Simulation summary

formula & symmetry & case & theory & computed E$_g$ [eV] & experiment \\
\hline
ZnV$_2$O$_6$ (zinc metavanadate) & Amm2, orthorhombic & ε$_{biax}$ = +2% in the (001) plane, all other strains zero & HSE06 hybrid DFT & 3.38 & unstrained ZnV2O6 (C2/m): band gap = 2.09 eV (powder, diffuse reflectance) \\
RuB (ruthenium monoboride) & P6$_3$/mmc, hexagonal & - & HSE12s & 0.00 & - \\
BeTe (beryllium telluride) & P4$_2$/mnm, tetragonal & - & r2SCAN0 & 3.48 & BeTe (zinc blende, F-43m): band gap = 2.8 eV (300 K, indirect, optical reflection) \\
calcium zinc phosphide CaZnP & C2/m, monoclinic & +2% axial strain in the [010] direction & DFT-LDA & 0.62 & - \\
YGaAl3N5 & Imm2 & +1.5% biaxial strain in the (100) plane, other dimensions held & DFT-LDA & 2.03 & - \\
vanadium tantalum carbide V$_2$TaC$_2$ & C2/c, monoclinic & - & HSE06 hybrid DFT & 0.00 & - \\
ordered W$_{0.25}$Mo$_{0.75}$S$_2$ & P-6m2, hexagonal & - & LDA (VWN) & 0.82 & - \\
ordered Hf$_{0.75}$Zr$_{0.25}$TaN & I4mm, tetragonal & - & DFT (PBEsol) & 0.00 & - \\
yttrium copper silver selenide Y$_2$CuAgSe$_4$ & Cm, monoclinic & - & DD-r2SCANH & 2.50 & - \\
silver bismuth sulfide AgBi$_3$S$_6$ & P-1, triclinic & - & HSE03 & 0.00 & - \\
scandium gallium nitride Sc$_2$GaN$_3$ & I4/mmm, tetragonal & at 9 gigapascals & M11 & 6.89 & - \\
chalcopyrite magnesium silicon phosphide & - & - & HSE06 hybrid DFT & 2.03 & band gap = 2.34 eV (chalcopyrite, UV-vis-NIR transmittance) \\